DFT results

According to rVV10, monoclinic C4Br6 (C2/m, #12) has a cell volume per atom of 29.4 A^3/atom. According to r2SCAN, trigonal Nb3CoNi2Si3 (P3m1, #156) (ε_biax = +1% in the (0001) plane) (remark: doubtful: the average over energy may be far from the value at the Fermi level itself, and can even change the other way) has a DOS near E_F (about ±0.2 eV) of 0.471 states/eV per atom. According to PBEsol+SOC, cubic Ce3FeSn (Pm-3m, #221) has a magnetic moment of 0.18 Bohr magnetons per atom. According to HSE06+D3(BJ), rhombohedral NpO2F2 (R-3m, #166) has a highest spin moment of any atom of 0.763 Bohr magnetons. According to PBEsol+U, hexagonal CsMnBr3 (P63/mmc, #194) (+2% (0001) biaxial strain, out-of-plane dimension fixed) (remark: not the ground state; doubtful) has a m_h* (harmonic average over directions) of 1.016 m_0. According to HSE06+D3, monoclinic SiIBr2 (C2/m, #12) (in the GeIBr2 lattice) has a mean nearest-neighbour distance of 2.260 angstrom and an average distance from the Si site to its 4 nearest neighbors of 2.295 angstrom. According to HSE06, rhombohedral Sc3GaAl3N7 (R3m, #160) has a calculated VBM–CBM gap of 2.18 eV. At the mBEEF level, WNiP (P-62m) (-3.6% uniaxial strain along [0001], other dimensions held) shows a DOS near E_F (about ±0.2 eV) of 0.647 states/eV per atom. According to SOGGA11, Ba2UMnO6 (Fm-3m) has a highest spin moment of any atom of 4.408 Bohr magnetons. At the rev-vdW-DF2 level, monoclinic Se3Te2 (Cc, #9) (ε_biax = +3.6% in the (001) plane) shows a cell volume per atom of 36.7 A^3/atom. According to rev-vdW-DF2, HfZrTaTe6 (R3) has a formation enthalpy of -0.66 eV/atom. According to rVV10, CrFeH (Pmma) has a DOS near E_F (about ±0.2 eV) of 0.831 states/eV per atom. According to CHGNet 0.3.0 (machine-learned potential), tetragonal NaCaIrH6 (P4/nmm, #129) (ε_biax = -0.8% in the (001) plane) has a cell volume per atom of 10.8 A^3/atom. At the HSE06 level, GaAl3P3Bi (R3m) shows a calculated E_g (direct) of 0.788 eV, a m_h* (harmonic average over directions) of 0.273 m_0, a polycrystalline shear modulus in the Voigt-Reuss-Hill approximation of 43.63 GPa, a Hill-averaged Young's modulus of 109.6 GPa, an elastic constant C11 of 139.8 GPa and an elastic constant C12 of 45.59 GPa. According to TM, tetragonal Ba2MgWO6 (P4/mmm, #123) (P4/mmm atomic arrangement with 67% mixed pairs) has a cell volume per atom of 13.5 A^3/atom. When Ba2MgWO6 (Fm-3m) is measured, the volume is 13.32 Å³/atom (diffraction). According to SevenNet-l3i5 (machine-learned potential), tetragonal Au4SnSb (P4mm, #99) (remark: doubtful: it relaxed to a cell whose proportions differ from the given one's by over 8%) has a bulk modulus K of 93 GPa. According to LDA, Fe5Si (C2/m) (no spin) has a calculated VBM–CBM gap of 0.00 eV. According to DSH, tetragonal Sr5Bi2OTe (P4/mmm, #123) has a calculated VBM–CBM gap of 1.43 eV. According to vdW-DF-C09, monoclinic SbAlI6 (C2/m, #12) has a cell volume per atom of 40.2 A^3/atom. As measured, SbAlI6 (C2/m) has a volume of 43.04 Å³/atom (diffraction). At the HSE06@PBE level, a two-dimensional crystal of BiSb3SeTe5 (uniaxial strain of +2% in the sheet plane, transverse to the shortest primitive vector) shows a calculated E_g (direct) of 1.274 eV. According to PET-OMat-S (machine-learned potential), tetragonal Ag2NiSnS4 (I-4, #82) has a polycrystalline shear modulus in the Voigt-Reuss-Hill approximation of 13.34 GPa, a Hill-averaged Young's modulus of 37.08 GPa, a highest zone-center phonon frequency of the computed cell of 304.7 cm⁻¹ and a ν_H of 0.390. At the r2SCAN level, tetragonal Ba5Sn (P4/mmm, #123) (in the Ba5Ga lattice) (remark: doubtful) shows a DOS near E_F (about ±0.2 eV) of 1.429 states/eV per atom. At the PBEsol level, rhombohedral Li3TaSSe3 (R3m, #160) shows an a-axis length of 8.594 angstrom, a unit-cell parameter c of 10.95 angstrom, a mass density of 3.348 g/cm^3 and a mean nearest-neighbour distance of 2.393 angstrom. According to AM05, triclinic Mg3ZnPb2S4Se2 (P1, #1) (remark: doubtful: the result may have an error that comes from the set-up or the analysis) has a m_e* of 0.46 m_0. At the MS-B86bl level, Ca5Bi2O2 (P4/mmm) shows a formation enthalpy of -1.72 eV/atom. At the BLYP level, monoclinic Mg4Sn2S3Se3 (Cm, #8) shows a m_e* of 0.31 m_0. According to PET-MAD-S 1.6 (machine-learned potential), Ge9Sn (I-4) (+0.8% biaxial strain in the (001) plane) has a strain energy of 0.837 meV atom⁻¹ and a mean in-plane normal stress in the tension-positive convention of 0.707 GPa. According to MS-PBEl, tetragonal Fe2Rh5Pt (I4/mmm, #139) has a DOS near E_F (about ±0.2 eV) of 0.714 states/eV per atom, a spin polarization near E_F of 12.11 % and a highest spin moment of any atom of 3.245 Bohr magnetons. According to HSE06, triclinic Cu2ZnGeS3Te (P1, #1) (P1 atomic arrangement with 42% mixed pairs) has a calculated VBM–CBM gap of 0.89 eV. According to r2SCAN, tetragonal Al4GaN5 (I-4, #82) has a formation enthalpy of -1.47 eV/atom. At the PBEsol level, tetragonal Y2MgAl (P4/mmm, #123) (remark: without LO-TO splitting) shows a maximum zone-center phonon frequency (no LO-TO splitting) of 238 cm⁻¹. According to HSE06, tetragonal SiS2 (strained +3.6% in shear between [110] and [001]) has a calculated E_g (direct) of 4.383 eV, a strain energy of 2.970 meV atom⁻¹ and a shear stress τ of 1.171 GPa.